Computed values

Calculations on T′-phase neodymium cuprate with r2SCAN meta-GGA yield a density of states within about 0.2 eV of the Fermi level of 1.248 states/eV per atom, a spin polarisation near the Fermi level of 93.59 % and a largest spin moment on one atom of 2.828 μB. Experimentally, it has an ordered moment of 1.3 μB (for Nd, 0.4 K, neutron diffraction).

With DFT (PBE), we obtain for FeCoB2 [Pmn21] a density of states within about 0.2 eV of the Fermi level of 0.614 states/eV per atom, a spin polarisation near the Fermi level of -68.25 % and a largest spin moment on one atom of 1.147 μB.